Computed values

1. Ga₂In₂N₃Sb in No. 38: PET-MAD-S 1.6 (machine-learned potential) Hill shear modulus 33.60 GPa, E_VRH 89.56 GPa, Poisson's ratio νH in the Hill approximation 0.333, polycrystalline P-wave velocity 4.570 km s⁻¹, transverse sound velocity vt of the polycrystalline aggregate 2.289 km s⁻¹, Debye temperature ΘD from the average sound velocity 295.9 K
2. VAg₃S₂Se₂ in No. 35, in the unit cell of Na₃VS₂Se₂: DFT-PBEsol (remark: doubtful) orientationally averaged electronic relative permittivity εr,∞ 4.232, long-wavelength index of refraction (isotropic average) 2.057
3. PbHgCu₂S₄ in No. 121, at a pressure of 1 GPa: DFT-r2SCAN density of states within about 0.2 eV of the Fermi energy 0.229 states/eV per atom
4. tetragonal scheelite BiVO4 in I41/a, +2% biaxial strain in the (001) plane, other dimensions held: DFT-r2SCAN strain energy per atom 10.21 meV per atom, average in-plane stress (tensile positive) 6.122 GPa
5. RuScBa₂O₆ in No. 225: PBEsol+DMFT (remark: not the ground state) calculated electronic band gap 1.15 eV
6. delafossite GaCuO₂ in No. 166, +0.5% biaxial strain parallel to (101̄0): DFT (LDA) lowest zone-center optical phonon frequency (negative if imaginary) 123.8 1/cm
7. SnMgF₆ in No. 225: PET-MAD-S 1.6 (machine-learned potential) enthalpy of formation -3.17 eV/atom
8. BaIr2Sb2 in I4/mmm: rVV10 (remark: without LO-TO splitting) highest Γ-point phonon frequency 188 1/cm
9. ZnBaSi in No. 194: DFT-r2SCAN cell volume per atom 26.9 Å3/atom [expt.: volume 26.90 Å³/atom (diffraction)]
10. CV₂ in No. 164: HSE12 cell volume per atom 10.4 Å3/atom [expt.: CV2 (Pbcn): volume 10.99 Å³/atom (diffraction)]
11. In₄NPAs₂ in No. 160: optB88-vdW (remark: doubtful: it includes the strain energy of another functional's geometry) enthalpy of formation -0.01 eV/atom
12. InYCO in No. 166: DFT (LDA) reciprocal of the direction-averaged inverse hole effective mass 0.271 m_e
13. WSc₂C₂ in No. 15: N12 density of states within about 0.2 eV of the Fermi energy 0.457 states/eV per atom
14. K6B2Sb3As in P1: SevenNet-l3i5 (machine-learned potential) enthalpy of formation -0.19 eV/atom
15. VYO₄ in No. 141: DFT-r2SCAN lowest zone-center optical phonon frequency (negative if imaginary) 92.91 1/cm, Tr(κL)/3 at room temperature 9.340 W/(m·K), basal-plane (⊥ c) lattice thermal conductivity at room temperature 8.220 W/(m·K), c-axis component of the lattice thermal conductivity tensor at room temperature 11.58 W/(m·K), average κL at room temperature (isotopically pure) 9.351 W/(m·K) [expt.: thermal conductivity 8.9 W/(m K) (in the basal plane, 295 K, quasi-one-dimensional flash method), thermal conductivity 12.1 W/(m K) (along c, 295 K, quasi-one-dimensional flash method)]
16. CaSrO₂ in No. 141, +3% [110] uniaxial strain: r2SCAN+D3(BJ)-ATM lowest zone-center optical phonon frequency (negative if imaginary) 135.8 1/cm, orientationally averaged electronic relative permittivity εr,∞ 3.525, long-wavelength index of refraction (isotropic average) 1.878